Computed values

## L12 Rh3Nb
r2SCAN results
C33: 432 GPa
C44: 194 GPa
C66: 194 GPa

## Mn2BiO5 (space group Pbam)
LDA results
E_f: -1.82 eV atom⁻¹

## Os2Si3 (space group Pbcn)
HSEsol results
theoretical lowest direct bandgap: 1.46 eV
experiment: band gap 2.3 eV (direct, approximate)

## Mo10Ag6O33 (space group P-1)
r²SCANh results
theoretical energy gap: 2.92 eV

## Ca2N (space group R-3m)
PBE0 results
E_f: -0.74 eV atom⁻¹

## wurtzite InN
LAK results
cell volume per atom: 16.1 Å³ per atom
experiment: volume 15.39 Å³/atom (diffraction)

## BaSn2S5 (space group Pccn)
HSE06, corrected for spin-orbit coupling results
theoretical energy gap: 2.63 eV
experiment: BaSn2S5 (orthorhombic): band gap 2.35 eV (single crystal, approximate value)

## Pb2RbBr5 (space group I4/mcm), on the r2SCAN+rVV10 structure
HSE06 results
theoretical energy gap: 3.82 eV
experiment: optical gap 3.51 eV (tetragonal layered, powder, optical absorption spectroscopy)